First-principles data

- KLiAl2Si2 (P4mm): SevenNet-0 (machine-learned potential) Voigt–Reuss–Hill shear modulus 8.53 GPa, isotropic Young's modulus in the Voigt–Reuss–Hill (VRH) scheme 22.48 GPa, C11 49.10 GPa, C12 14.45 GPa, C13 10.28 GPa, C33 26.37 GPa
- hexagonal GaZnCa (P63/mmc): PBEsol theoretical density 4.730 g/cm^3, mean NN distance 2.751 Å, cell parameter a 4.435 Å, unit cell dimension c 7.222 Å, Ga-site bond length averaged over the 3 nearest neighbours 2.560 Å
- tetragonal Ir2BaSb2 (I4/mmm): HSE06 calculated band gap E_g 0.00 eV
- hexagonal In3Ru2Sc3 (P-62m): r2SCAN+D3(BJ)+SOC average volume per atom 19.3 Å3/atom
- rhombohedral Te2P2Se (R-3m), on the lattice of Te2As2Se: r2SCANh calculated band gap E_g 0.51 eV
- monoclinic PbIn2Br2I2 (C2/m), +1.6% biaxial strain in the (100) plane: PBEsol E_strain 1.588 meV/atom, avg. in-plane stress (+ = tension) 0.425 GPa
- trigonal Zn3MgTe4 (P3m1): r2SCAN theoretical density 5.086 g/cm^3, mean NN distance 2.664 Å, cell parameter a 4.372 Å, unit cell dimension c 14.42 Å, Te-site bond length averaged over the 4 nearest neighbours 2.687 Å
- trigonal SnHfSe4 (P-3m1), 1 + 1 superlattice: r2SCAN+D3(BJ) lattice thermal conductivity perpendicular to the c axis at room temperature 10.30 W/m·K
- tetragonal Zn2RuLa3 (P4/mmm), -0.8% biaxial strain in the (001) plane: MACE-MPA-0 (machine-learned potential) (remark: without LO-TO splitting) maximum zone-center phonon frequency (no LO-TO splitting) 109 cm^-1
- rhombohedral RuLaBa2O6 (R-3), -1% uniaxial strain along [11-20]: r2SCAN (remark: not the ground state) average volume per atom 15.7 Å3/atom [experiment: unstrained RuLaBa2O6 (P-1): volume = 15.59 Å³/atom (diffraction)]
- tetragonal lead disulfide (I4/mcm): r2SCAN frequency of the lowest Γ-point optical mode (negative values denote imaginary frequencies) 42.35 cm^-1
- trigonal Au3RbTe2 (P-3m1): PET-OMat-S (machine-learned potential) average volume per atom 37.0 Å3/atom
- tetragonal Co2CuScC (P4/mmm): PBEsol electronic DOS in a window of about ±0.4 eV centered on the Fermi energy 0.743 states/eV per atom, highest Γ-point phonon frequency of the simulation cell 703.9 cm^-1
- rhombohedral Ti3O (R-3c): WC electronic DOS in a window of about ±0.2 eV centered on the Fermi energy 0.577 states/eV per atom
- rhombohedral ScSb3Se2Te4 (R3m): PBE0 calculated E_g^dir 0.961 eV
- monoclinic AlBiPAs (Cc): HSE06 (remark: doubtful) calculated E_g^dir 1.121 eV
- tetragonal PdIrGe4 (P4/mmm): MACE-MPA-0 (machine-learned potential) E_f -0.22 eV/atom
- TiCu4Al (Cmmm): HSEsol elastic Debye temperature θ_D 412.2 K
- rhombohedral Ga7NSb6 (R3m): r2SCAN+SOC electronic DOS in a window of about ±0.4 eV centered on the Fermi energy 0.110 states/eV per atom
- Cs2CdSeS (Ima2): PBEsol E_f -1.03 eV/atom
- cubic AlCr2Mo (Fm-3m): PET-OMat-S (machine-learned potential) average volume per atom 13.7 Å3/atom
- KLi2Sb (Fm-3m): GW (G₀W₀@PBE) calculated band gap E_g 2.34 eV
- tetragonal InY2La (P4/mmm): HSE06 E_f -0.31 eV/atom
- MnPtCl6 (R-3): PBEsol+DMFT maximum long-time d-shell magnetic moment in the paramagnetic phase 4.838 μB, max. instantaneous d moment 4.855 μB
- monoclinic PNO (Cc), +1.5% biaxial strain in the (001) plane: vdW-DF3-opt1 calculated band gap E_g 5.09 eV
- rock salt calcium monoselenide (Fm-3m), +1% uniaxial strain along [111]: PET-OMat-S (machine-learned potential) average volume per atom 26.7 Å3/atom
- La5Ag (P4/mmm), +3% biaxial strain in the (110) plane: HSE12s electronic DOS in a window of about ±0.2 eV centered on the Fermi energy 1.424 states/eV per atom, E_strain 7.921 meV/atom, avg. in-plane stress (+ = tension) 1.156 GPa
- monoclinic CdCu2GeSe3Te (Cm): HSE06 average volume per atom 24.7 Å3/atom
- ZnZr3Ti2 (P4/mmm): PBEsol C33 125.8 GPa, C44 58.60 GPa, isotropically averaged Drude plasma energy 3.927 eV, Drude plasma frequency for light polarized in the basal plane 4.296 eV, Drude plasma frequency for light polarized along c 3.059 eV, (ρλ)_avg over directions 9.804 10⁻¹⁶ Ω m²
- PbCu2O2 (I41/amd): r2SCAN electron effective mass 0.37 m₀
- tetragonal Al2CuRh3 (P4/mmm): vdW-DF3-opt1 average volume per atom 13.0 Å3/atom
- CuPt4 (I4/m): r2SCAN+SOC electronic DOS in a window of about ±0.2 eV centered on the Fermi energy 1.073 states/eV per atom